We ran r2SCAN on TiTaAlC in #164 (-1.5% equibiaxial strain in (0001)) and found that its theoretical energy band gap is 0.00 eV.
We ran MACE-MPA-0 (machine-learned potential) on CsAuSe in #63 and found that its volume per atom is 38.8 Å³/atom. Experimentally, CsAuSe (Cmcm) has a volume of 35.34 Å³/atom (diffraction).
We ran PBE on TiReSe$_{4}$ in #187 (in the unit cell of WReSe$_{4}$) and found that its electronic DOS in a window of about ±0.2 eV centered on the Fermi energy is 0.719 states/eV per atom, its spin polarization near E$_{F}$ is 25.36 % and its largest local spin magnetic moment μ$_{spin}$ is 0.449 μ_B.
We ran rigid-ion Morse (force field) on ilmenite nickel titanium trioxide in #148 (uniaxially strained by +2.4% along [1$\bar{1}$00], zero transverse strain) and found that its strain energy is 5.958 meV per atom and its uniaxial stress σ (positive in tension) is 7.453 GPa.
We ran SevenNet-0 (machine-learned potential) on InNaSe in #123 and found that its volume per atom is 33.1 Å³/atom.
When W7Mo in C2/m (+1% biaxial strain in the (001) plane) is calculated with GFN1-xTB (tight binding), the volume per atom is 17.4 Å³/atom.
We ran PBE on hafnium(IV) silicate in #109 and found that its density is 7.137 g/cc, its mean nearest-neighbour (NN) spacing is 1.820 Å, its unit-cell parameter a is 6.471 Å, its cell parameter along the c axis is 6.014 Å and its average distance from the Hf site to its 6 nearest neighbors is 2.075 Å. Measurements on HfSiO4 (hafnon, zircon type, I41/amd) find a density of 7 g/cm³.
When AlCu in #166 (uniaxially strained by +1.2% along [0001]) is calculated with rVV10 (remark: doubtful), the uniaxial stress σ (positive in tension) is 2.306 GPa.